DFT results

When ordered Ga0.5ScAl0.5BN3 in Cm is calculated with PET-OMAD-S+D3(BJ) (machine-learned potential), the volume is 9.8 Å³/atom.
When ZrGe2Si3N8 in Pm is calculated with MACE-MPA-0 (machine-learned potential), the volume is 12.4 Å³/atom.
We ran DFT-PBEsol on LaCu2Si2 in I4/mmm and found that its volume is 16.6 Å³/atom.
We ran DFT-PBE on NiCu2 in Fmmm and found that its volume is 11.5 Å³/atom.
When ordered ZrSi0.5Ge0.5 in P2_1/m is calculated with PET-OMAD-S (machine-learned potential), the volume is 17.8 Å³/atom.
Experimentally, Cr (Im-3m) has a volume of 11.99 Å³/atom (diffraction). When chromium metal in Im-3m is calculated with DFT-r2SCAN (remark: doubtful), the volume is 11.2 Å³/atom.
When ordered CaZn0.5Cd0.5O2 in P-42m is calculated with vdW-DF2, the volume is 16.9 Å³/atom.
We ran DFT-PBEsol on SnHfSi2O8 in Immm and found that its volume is 10.0 Å³/atom.
When AlVLi2O4 in Pmmn is calculated with PET-OMat-S (machine-learned potential), the volume is 10.2 Å³/atom.
When MgSnN2 in R3m is calculated with DFT (LDA), the volume is 13.7 Å³/atom.
When Cd3SeTe2 in P3m1 is calculated with bond-order (force field), the volume is 31.7 Å³/atom.
Experimentally, CrP (Pnma) has a volume of 12.47 Å³/atom (diffraction). When MnP-type chromium monophosphide in Pnma is calculated with DFT-PBEsol, the volume is 11.7 Å³/atom.